1. KEuO₂ in R3̄m, #166: the Hubbard-I limit (on PBEsol, with multiplets scaled to measurement) charge-transfer energy from the filled bands to the 4f shell 3.19 eV, valence of the lanthanide in the Hubbard-I limit 3
2. Ba2EuSbO6 in Fm-3m: the Hubbard-I limit (on PBEsol, with multiplets scaled to measurement) charge-transfer energy from the filled bands to the 4f shell 3.4 eV, valence of the lanthanide in the Hubbard-I limit 3
3. YbSBr in Pmmn, #59: the Hubbard-I limit (on PBEsol, with multiplets scaled to measurement) charge-transfer energy from the filled bands to the 4f shell 2.2 eV, valence of the lanthanide in the Hubbard-I limit 3
4. ytterbium(III) phosphate in Cmcm, #63: the Hubbard-I limit (on PBEsol, with multiplets scaled to measurement) charge-transfer energy from the filled bands to the 4f shell 3.9 eV, valence of the lanthanide in the Hubbard-I limit 3
5. layered perovskite Na₂Eu₂Ti₃O₁₀: the Hubbard-I limit (on PBEsol, with multiplets scaled to measurement) charge-transfer energy from the filled bands to the 4f shell 2.08 eV, valence of the lanthanide in the Hubbard-I limit 3
6. EuTaO4 in I41/a: the Hubbard-I limit (on PBEsol, with multiplets scaled to measurement) charge-transfer energy from the filled bands to the 4f shell 3.46 eV, valence of the lanthanide in the Hubbard-I limit 3
7. A-type Eu2O3 in P-3m1: the Hubbard-I limit (on PBEsol, with multiplets scaled to measurement) charge-transfer energy from the filled bands to the 4f shell 3.4 eV, valence of the lanthanide in the Hubbard-I limit 3
8. ytterbium orthoarsenate in I4₁/a, #88: the Hubbard-I limit (on PBEsol, with multiplets scaled to measurement) charge-transfer energy from the filled bands to the 4f shell 4.0 eV, valence of the lanthanide in the Hubbard-I limit 3